DFT results

Compound & Symmetry & System & Functional & Remark & Maximum zone-center phonon frequency (no LO-TO splitting) [cm⁻¹] & experiment \\
\hline
CdZnSe2 & P-4m2 & +2% biaxial strain in the (001) plane & GGA-PBEsol & without LO-TO splitting & 198 & - \\
CsAuMgTe$_2$ & Cmme & (010)-plane biaxial strain: -3% & SevenNet-0 (machine-learned potential) & without LO-TO splitting & 246 & - \\
FrK$_2$F$_3$ & P$\bar{3}$m1 & +1.2% [0001] uniaxial strain & r²SCAN & without LO-TO splitting & 272 & - \\
CdAl$_2$O$_4$ & Pnma & - & r²SCAN & without LO-TO splitting & 770 & - \\
CdLuAsS & R3m & cell parameters taken from CdInAsS & GGA-PBEsol & without LO-TO splitting & 301 & - \\
cubic AlAs & - & - & DFT-LDA & without LO-TO splitting & 360 & highest zone-centre phonon 363 cm⁻¹ (zinc blende, Raman) \\
NaLiTa2S4 & P-3m1 & -0.5% biaxial strain in the (0001) plane & LDA+SOC & without LO-TO splitting & 440 & - \\
TaWNb$_4$ & Cmmm & - & r²SCAN & without LO-TO splitting & 214 & - \\
NaCd2AlSe3S & Cm & - & GGA-PBEsol & without LO-TO splitting & 419 & - \\
ScI3 & R-3 & -1.5% biaxial strain in the (0001) plane & HSE06+D3 & without LO-TO splitting & 267 & - \\
BaIn$_2$Te$_4$ & P4/nbm & - & r²SCAN & without LO-TO splitting & 193 & - \\
GeBi$_4$Te$_7$ & P$\bar{3}$m1 & - & rVV10 & without LO-TO splitting & 138 & - \\
In$_4$BP$_5$ & R3m & cell parameters taken from Ga$_4$BP$_5$ & r²SCAN & without LO-TO splitting & 841 & - \\
Mo$_2$IrSi$_3$ & P4/mmm & - & HSE & without LO-TO splitting & 382 & - \\
MgCd4S2Te3 & R3m & - & PET-MAD-S 1.6 (machine-learned potential) & without LO-TO splitting & 360 & - \\
InAlSi2 & P4/mmm & - & GGA-PBEsol & without LO-TO splitting & 290 & - \\
VF$_2$Cl$_2$ & P2/c & - & r²SCAN+D3(BJ) & without LO-TO splitting & 615 & - \\
MgHgTe2 & P-4m2 & -0.5% biaxial strain in the (001) plane & HSE & without LO-TO splitting & 253 & - \\
ordered W$_{0.5}$Mo$_{0.5}$Pt & Cmmm & - & GGA-PBEsol & without LO-TO splitting & 196 & - \\
TaNbAs4 & Cm & +3% uniaxial strain along [001] & MACE-MPA-0 (machine-learned potential) & without LO-TO splitting & 255 & - \\
L12 TaAl$_3$ & - & - & HSE & without LO-TO splitting & 339 & - \\
Ir$_3$NiSi$_2$ & P$\bar{4}$m2 & - & PET-OMat-S (machine-learned potential) & without LO-TO splitting & 392 & - \\
ZnSnAs$_2$ & P$\bar{4}$m2 & - & GGA-PBEsol & without LO-TO splitting & 237 & - \\
MnSeTe & P3m1 & - & r²SCAN+rVV10 & without LO-TO splitting & 256 & - \\
LaScPt$_2$Zn & I$\bar{4}$m2 & (001)-plane biaxial strain: +3% & PET-OMAD-S (machine-learned potential) & without LO-TO splitting & 234 & - \\
TiVCo$_2$P$_2$ & P$\bar{4}$m2 & - & PET-OMat-S (machine-learned potential) & without LO-TO splitting & 391 & - \\
MoRhPt & I4mm & - & PET-OMAD-S (machine-learned potential) & without LO-TO splitting & 253 & - \\
CuAg$_8$ & I4/mmm & - & r²SCAN & without LO-TO splitting & 159 & - \\
Y$_3$As$_2$ & R$\bar{3}$m & - & r²SCAN & without LO-TO splitting & 204 & - \\
Zr$_3$V$_2$Zn & P4/mmm & - & HSE & not the ground state; doubtful: it relaxed to a cell whose proportions differ from the given one's by over 8%; without LO-TO splitting & 255 & - \\
CuAg$_2$Sn & I4/mmm & - & optB88-vdW & without LO-TO splitting & 138 & - \\
SrCaNI & P$\bar{3}$m1 & (0001)-plane biaxial strain: -1.5% & GGA-PBEsol & without LO-TO splitting & 453 & - \\